Calculated properties

Within SevenNet-0 (machine-learned potential), Sr6SiGeO2 (space group Pmma) is found to have a mean atomic volume of 26.3 Å^3/atom.
Within LDA, Rb5Sr2As3 (space group I4/mmm, #139) (on the lattice of K5Sr2As3) (remark: doubtful: the gap is so narrow that the bands may be crossed or inverted) is found to have a calculated direct band gap of 0.033 eV.
Experiment gives AlAs (F-43m) a volume of 22.67 Å³/atom (diffraction). Within LDA, SC16 AlAs is found to have a mean atomic volume of 20.5 Å^3/atom.
Within WC, wurtzite ZnO (+1.5% biaxial strain in the (0001) plane) is found to have a strain energy Es of 2.600 meV atom⁻¹ and a direction-averaged in-plane stress σip (positive for tension) of 2.530 GPa.
Ga4Al2P5As (space group Pmm2, #25) (-0.5% uniaxial strain along [010]) was studied in PBE0@PBE, where its calculated bandgap equals 2.71 eV.
B2 AuMg (space group Pm-3m, #221) was studied in BLYP (remark: doubtful), where its mean magnitude of the group velocity on the Fermi surface equals 13.69 10⁵ m/s.
Within PBE, RuCoSi2 (space group P21) is found to have a calculated bandgap of 0.00 eV.
Within SCAN, ordered Si2.5Ge0.5C2 (space group Imm2, #44) is found to have an average DOS within approximately ±0.2 eV of the Fermi level of 0.070 states/eV per atom.
Within PET-MAD-S 1.6 (machine-learned potential), PdAg3Cu2Sn2 (space group Pm, #6) is found to have a bulk modulus K of 93 GPa.
Within PBE, MoW2 (space group Fmmm, #69) (on the lattice of TaW2) is found to have a calculated bandgap of 0.00 eV.
Tl2Ge2Cl3Br3 (space group P-4m2, #115) was studied in PBEsol, where its a equals 5.258 Å, its lattice parameter c equals 10.52 Å, its density equals 5.137 g cm⁻³, its average nearest-neighbour interatomic distance equals 2.820 Å, its smallest first-neighbour distance of chlorine equals 2.535 Å and its maximum distance from Cl to its first-shell neighbors equals 2.629 Å.
Within PET-OMAD-S (machine-learned potential), ordered Sn0.75Si0.25O2 (space group C2/m, #12) (-1% biaxial strain in the (001) plane) is found to have a mean atomic volume of 10.9 Å^3/atom.
Within PBEsol+D3(BJ), Cu2CdSnO4 (space group P-3m1) (at 8 GPa) is found to have an average DOS within approximately ±0.2 eV of the Fermi level of 0.499 states/eV per atom and a largest local spin magnetic moment μ_spin of 0.001 μ_B.
Within PBE, β-Sn (+3% biaxial strain in the (001) plane) is found to have an average DOS within approximately ±0.2 eV of the Fermi level of 0.534 states/eV per atom, a mean magnitude of the group velocity on the Fermi surface of 12.14 10⁵ m/s and a direction-averaged in-plane stress σip (positive for tension) of 2.461 GPa.
TaNbAsP (space group Pc, #7) (+1.6% biaxial strain in the (010) plane) was studied in AM05, where its calculated bandgap equals 0.00 eV.
Au3Pd5Sn8 (space group Pm, #6) (on the lattice of Au3Cu5Sn8) was studied in LDA+SOC, where its average DOS within approximately ±0.4 eV of the Fermi level equals 0.418 states/eV per atom.
Within Stillinger-Weber (force field), ordered ZnS0.5Se0.5 (space group P-4m2, #115) (+1.5% biaxial strain in the (001) plane) is found to have a strain energy Es of 2.992 meV atom⁻¹ and a direction-averaged in-plane stress σip (positive for tension) of 1.477 GPa.
Within PBE+D3(BJ), Sb2GaP2As (space group P3m1, #156) (remark: doubtful: it includes the strain energy of another functional's geometry) is found to have an enthalpy of formation of 0.18 eV atom⁻¹.
ilmenite-type MnNiO3 (space group R-3, #148) (+3% uniaxial strain along [1-100]) was studied in PW91 (remark: not the ground state; doubtful), where its electron effective mass m* equals 2.31 m₀.
Within PET-OMat-S (machine-learned potential), full-Heusler TaFe2Al (space group Fm-3m, #225) is found to have an enthalpy of formation of -0.45 eV atom⁻¹.
NiPt (space group P3m1) (+0.8% biaxial strain in the (11-20) plane) was studied in PBE, where its mean atomic volume equals 13.7 Å^3/atom.
ordered WSe1.75Te0.25 (space group P3m1, #156) (-2.4% biaxial strain in the (0001) plane) was studied in PBE+D3(BJ), where its calculated bandgap equals 0.75 eV.
As measured, unstrained LiInTe2 (tetragonal, I-42d) has a band gap of 1.5 eV (direct). Within HSE06, chalcopyrite LiInTe2 (space group I-42d) (+4.5% biaxial strain in the (001) plane) is found to have a calculated bandgap of 2.03 eV.
TaNbSe5 (space group I4mm, #107) was studied in SevenNet-l3i5 (machine-learned potential), where its lowest optical-branch frequency at the BZ center (negative for an imaginary mode) equals -57.29 cm⁻¹.